MoN [P-6m2], with the lattice vectors of NbN
functional: PET-OMAD-S (machine-learned potential)
lowest ω$_{opt}$(Γ) (< 0 if imaginary): 401.0 1/cm

zinc-blende HgSe, (111) biaxial strain, ε = -1.2%
functional: DFT (PBE)
energy relative to the unstrained structure: 2.092 meV per atom
mean in-plane normal stress in the tension-positive convention: -0.921 GPa

Fe$_3$Mn$_2$ [Fmmm], uniaxial strain ε = +1.2% along [010]
functional: DFT (PBEsol)
D(E) averaged from about 0.2 eV below to about 0.2 eV above E$_F$: 1.316 states/eV per atom
electron spin polarization in an energy window around E$_F$: 48.40 %
largest atomic spin magnetic moment: 2.228 μ_B
energy relative to the unstrained structure: 1.326 meV per atom
tension-positive uniaxial stress: 3.296 GPa

TlKBr$_2$ [P-3m1]
functional: DFT-LDA
mean atomic volume: 33.0 Å^3/atom

TaNbN2 [P4/mmm]
functional: DFT (PBE)
Fermi velocity averaged over the Fermi surface: 8.207 10⁵ m/s

thortveitite-type Mg2As2O7 [C2/m]
functional: revPBE+D3(BJ)
mean atomic volume: 12.2 Å^3/atom
observed: volume = 11.77 Å³/atom (diffraction)

Zn$_5$NiO$_6$ [P3m1]
functional: CHGNet 0.3.0 (machine-learned potential)
mean atomic volume: 12.4 Å^3/atom

Cd$_2$CaP$_2$ [P-3m1]
functional: DFT (PBEsol)
Hill-averaged shear modulus G$_H$: 38.03 GPa
VRH Young's modulus: 95.27 GPa
elastic modulus C$_{11}$: 129.0 GPa
elastic modulus C$_{12}$: 44.45 GPa
elastic modulus C$_{13}$: 34.68 GPa

ordered W$_{0.5}$Mo$_{0.5}$Se$_{0.25}$Te$_{1.75}$ [Pm]
functional: DFT-LDA
D(E) averaged from about 0.4 eV below to about 0.4 eV above E$_F$: 0.334 states/eV per atom

MgCNi$_3$ [Pm-3m]
functional: DFT (PBEsol)
a-axis length: 3.774 Å
theoretical density: 6.563 g/cm³
average distance from each atom to its closest neighbor: 2.043 Å
observed: a = 3.812 Å (cubic anti-perovskite)

Mg$_3$PAs [Cmme]
functional: DFT (PBE)
mean atomic volume: 22.9 Å^3/atom

ordered Ga$_{0.5}$Al$_{0.5}$N [Pmn2$_1$], (100) biaxial strain, ε = +3%
functional: DFT (PBEsol)
calculated minimum direct band gap: 2.323 eV

Al$_2$CoTi [Fm-3m]
functional: r2SCAN meta-GGA
remark: doubtful: the cell is unstable against strain in DFT
elastic modulus C$_{11}$: 52.55 GPa
elastic modulus C$_{12}$: 177.4 GPa
elastic modulus C$_{44}$: 7.81 GPa

InAl2 [I4/mmm]
functional: DFT (PBEsol)
remark: doubtful
Fermi velocity averaged over the Fermi surface: 11.46 10⁵ m/s

PbHgTi$_4$C$_2$ [P-6m2], (11-20) biaxial strain, ε = -1%
functional: revPBE
D(E) averaged from about 0.2 eV below to about 0.2 eV above E$_F$: 0.390 states/eV per atom

Zr5Sn3Se [P63/mcm], +0.8% biaxial strain in the (0001) plane
functional: DFT (PBEsol)
calculated electronic band gap: 0.00 eV